DFT results

Calculations on HfSiO4 (space group #141) with GGA-PBEsol yield a lowest optical phonon frequency at Γ (imaginary shown as negative) of 135.6 cm^-1, a κl,avg (300 K) of 19.81 W m⁻¹ K⁻¹, an in-plane (⊥ c) lattice thermal conductivity at 300 K of 19.33 W m⁻¹ K⁻¹, a lattice thermal conductivity in the c direction at 300 K of 20.76 W m⁻¹ K⁻¹ and a κl,avg (300 K, no isotope scattering) of 19.93 W m⁻¹ K⁻¹. As measured, it has a thermal conductivity of 11 W/(m K) (polycrystal, 295 K) and a thermal conductivity of 13.3 W/(m K) (polycrystal, 97.6% dense, 303 K, laser flash and hot disk).

Calculations on Cd3Sn2SeTe4 (space group #166) (on the lattice of Sn2Ge3SeTe4) with r2SCAN+rVV10 yield a lowest optical phonon frequency at Γ (imaginary shown as negative) of 31.18 cm^-1.

With PET-OMat-S (machine-learned potential), we obtain for ZnLa2Ca (space group #123) (-1.6% biaxial strain in the (100) plane) a lowest optical phonon frequency at Γ (imaginary shown as negative) of 72.60 cm^-1.

Calculations on RhNbGe (space group #216) with LDA yield a lowest optical phonon frequency at Γ (imaginary shown as negative) of 205.8 cm^-1.

Calculations on L12 SnPd3 (space group #221) (+2.4% biaxial strain in the (001) plane) with PET-OMat-S (machine-learned potential) yield a lowest optical phonon frequency at Γ (imaginary shown as negative) of 84.95 cm^-1.

Calculations on Sn3GeS2Se6 (space group P3m1) with r2SCAN+D3(BJ) yield a lowest optical phonon frequency at Γ (imaginary shown as negative) of 15.75 cm^-1.

Calculations on AuKO2 (space group #63) with r²SCAN yield a lowest optical phonon frequency at Γ (imaginary shown as negative) of 80.83 cm^-1, a κl,avg (300 K) of 5.636 W m⁻¹ K⁻¹ and a κl,avg (300 K, no isotope scattering) of 5.650 W m⁻¹ K⁻¹.

Calculations on PtPdMg2Sr2Si4 (space group #21) (+0.75% biaxial strain in the (100) plane) with GGA-PBEsol yield a lowest optical phonon frequency at Γ (imaginary shown as negative) of 84.26 cm^-1.